## Ti2NbN3 (titanium niobium nitride) [P-3m1, No. 164]
GGA-PBEsol results
lattice constant a: 3.008 Å
lattice constant c: 7.434 Å
density: 6.576 g/cm³
mean distance to the nearest neighbour: 2.116 Å
shortest distance from N to its first shell of neighbours: 2.098 Å
longest distance from N to its first shell of neighbours: 2.185 Å

## HfNb5N6 (hafnium niobium nitride) [C2/m, No. 12]
r²SCAN results
lattice constant a: 16.14 Å
lattice constant b: 3.098 Å
lattice constant c: 5.522 Å
density: 9.228 g/cm³
mean distance to the nearest neighbour: 2.184 Å
β of the conventional cell: 108.6 °

## KLiTe (potassium lithium telluride) [P4/nmm, No. 129], +2% biaxial strain in the (001) plane
GGA-PBE results
lattice constant a: 4.940 Å
lattice constant c: 7.627 Å
density: 3.098 g/cm³
mean distance to the nearest neighbour: 3.105 Å
shortest distance from K to its first shell of neighbours: 3.537 Å
longest distance from K to its first shell of neighbours: 3.643 Å
experiment: unstrained KLiTe (P4/nmm): a = 4.839 Å (Guinier X-ray powder diffraction)

## ordered Cd0.5Zn0.5Se [R3m, No. 160], +1% biaxial strain in the (0001) plane
LDA results
lattice constant a: 4.130 Å
lattice constant c: 20.09 Å
density: 5.637 g/cm³
mean distance to the nearest neighbour: 2.472 Å
shortest distance from Cd to its first shell of neighbours: 2.580 Å
longest distance from Cd to its first shell of neighbours: 2.602 Å

## monoclinic potassium hexabromostannate(IV), -1.5% biaxial strain in the (001) plane
r²SCAN results
lattice constant a: 7.346 Å
lattice constant b: 7.583 Å
lattice constant c: 12.94 Å
density: 3.760 g/cm³
mean distance to the nearest neighbour: 2.785 Å
shortest distance from Sn to its first shell of neighbours: 2.626 Å
experiment: K2SnBr6 (P21/c): a = 7.435, b = 7.437 Å (single crystal, single-crystal X-ray diffraction, on the paper's own axes); unstrained K2SnBr6 (phase not stated): density = 3.783 g/cm³

## Ta-Ru-Co-Al compound TaRuCoAl [P4mm, No. 99]
GGA-PBEsol results
lattice constant a: 3.067 Å
lattice constant c: 5.796 Å
density: 11.21 g/cm³
mean distance to the nearest neighbour: 2.587 Å

## YSc3AlN5 (yttrium scandium aluminum nitride) [Cm, No. 8], -1% biaxial strain in the (010) plane
GGA-PBEsol results
lattice constant a: 9.853 Å
lattice constant b: 4.557 Å
lattice constant c: 6.962 Å
density: 4.764 g/cm³
mean distance to the nearest neighbour: 2.136 Å
shortest distance from N to its first shell of neighbours: 2.030 Å

## niobium diantimonide [C2/m, No. 12], +1.6% biaxial strain in the (010) plane
r²SCAN results
lattice constant a: 10.45 Å
lattice constant b: 3.632 Å
lattice constant c: 8.532 Å
density: 7.974 g/cm³
mean distance to the nearest neighbour: 2.886 Å
shortest distance from Sb to its first shell of neighbours: 2.854 Å
experiment: NbSb2 (C2/m): a = 10.233, b = 3.63, c = 8.329 Å (powder X-ray diffraction, on the paper's own axes); unstrained NbSb2 (monoclinic, C2/m): density = 8.22 g/cm³